Computed values

* CdS (P3121): GGA-PBE atomic volume 23.2 Å³ per atom [measured: CdS (F-43m): volume = 24.81 Å³/atom (diffraction)]
* WMoTe4 (P21/m): PBE+D3(BJ) d_min(Mo–first shell) 2.700 Å, maximum distance from Mo to its first-shell neighbors 2.873 Å